compound & symmetry & system & theory & remark & result & measured \\
\hline
monoclinic TaMgLaCaO6 & Pc & - & r²SCAN+rVV10 & - & mean atomic volume 12.2 Å³ per atom & - \\
La2W19O57 & P-1 & - & DFT (r2SCAN) & with most of the surface rearranged & elongation of the equilibrium crystal shape 1.07; equilibrium morphology flatness 1.109; fraction of the Wulff shape covered by the predominant {hkl} family 15 %; weighted surface energy γ̄ (Wulff shape) 1.07 J m-2; formation energy at a particle size of 5 nm -2.313 eV/atom; Wadell sphericity of the Wulff polyhedron 0.92 & - \\
monoclinic AlGa7Mg16P8N32(100) surface & Cm & - & DFT (r2SCAN) & - & surface energy 1.58 J m-2 & - \\
ilmenite-type SnTiO3 & R-3 & - & hybrid DFT (HSE06) & - & theoretical smallest valence-to-conduction band separation at the same k-point 2.37 eV; theoretical SOC-corrected band gap 1.90 eV & band gap = 1.82 eV (powder, diffuse reflectance) \\
cubic Co10GeB3 & Fm-3m & - & DFT (r2SCAN) & - & ΔH_f -0.08 eV/atom & - \\
orthorhombic Sc7SbS5 & Cmcm & - & DFT (r2SCAN) & - & ΔH_f -1.82 eV/atom & - \\
SrAg2GeSe4 & I222 & (010) surface & DFT (r2SCAN) & - & E_vac − E_VBM 5.35 eV & - \\
C15 Ni2Ca(111) surface & - & - & DFT (r2SCAN) & - & surface energy 1.18 J m-2 & - \\
orthorhombic Ga5As3Te3(010) surface & Pmm2 & - & r²SCAN+rVV10 & - & surface energy 0.55 J m-2 & - \\
orthorhombic Hf5Sc5Si6 & Amm2 & - & r²SCAN+rVV10 & - & mean atomic volume 18.9 Å³ per atom & - \\
Sn3Te4 & R-3m & - & r²SCANh & - & theoretical band-gap energy 0.00 eV & - \\
tetragonal Li3KSiO4 & I4/m & - & DFT (r2SCAN) & - & net magnetic moment μ 0.00 Bohr magnetons per atom & - \\
orthorhombic GaAu3Ca4(012) surface & Pmm2 & - & the study of adsorption in HSE06+D4 (starting from r²SCAN's structures) & - & E_ads(H) from HSE06+D4 -0.743 eV & - \\
cubic perovskite lanthanum aluminium oxide & - & - & hybrid DFT (HSE06) & - & theoretical smallest valence-to-conduction band separation at the same k-point 5.03 eV; crystal density 6.59 g/cm³; E_compound − E_competing phases -40 meV atom⁻¹ & LaAlO3 (R-3c): band gap = 5.6 eV (single crystal, optical measurement); LaAlO3 (rhombohedral perovskite, R-3c): density = 6.51 g/cm³ \\
cubic AuSr2Sb(110) surface & Fm-3m & - & r²SCAN+rVV10 & - & surface energy 0.70 J m-2 & - \\
Sr3Au4Si4 & Immm & - & DFT (r2SCAN) & - & crystal density 7.89 g/cm³; E_compound − E_competing phases 21 meV atom⁻¹; cohesive energy per atom 4.06 eV/atom; DOS at E_F 0.43 per eV per atom & - \\
Ba5OS4 & I4 & - & the study of doping limits (r²SCAN, against HSE06's band edges) & - & E_C − E_F at the n-type doping limit -0.91 eV; E_pin(p-type) − E_VBM 1.22 eV; lesser of the p-type doping limit above E_V and the n-type doping limit below E_C -0.91 eV & - \\
tetragonal Al8FeY2 & P4/mmm & - & DFT (r2SCAN) & - & square root of the Fermi-surface average of v_F² 5.25 10⁵ m/s; unscreened plasma frequency along a 3.38 eV; plasma energy along the b direction 3.38 eV; ħω_p,c 3.15 eV & - \\
Ti4Ta2Nb5 & P-1 & (-121) surface & DFT (r2SCAN) & - & surface energy 2.14 J m-2 & - \\
orthorhombic Ru13Mn3(211) surface & Amm2 & - & DFT (r2SCAN) & - & surface energy 2.72 J m-2 & - \\
monoclinic Ti9Mg3O20 & Cm & - & DFT-PBEsol & - & shear modulus μ 71 GPa; Young's modulus of elasticity 186 GPa & - \\
tetragonal calcium silicon nitride (CaSiN2) & I-42d & non-spin-polarized & DFT (r2SCAN) & - & crystal density 3.33 g/cm³; cohesive energy per atom 5.51 eV/atom & - \\
La4Bi3 & I-43d & (411) surface & r²SCAN+rVV10 & - & surface energy 0.95 J m-2 & - \\
cubic Zr3HfBN3 & Pm-3m & - & RPA on RPBE's orbitals, for r²SCAN+rVV10's lowest face & - & E_surf (RPA) 1.84 J m-2 & - \\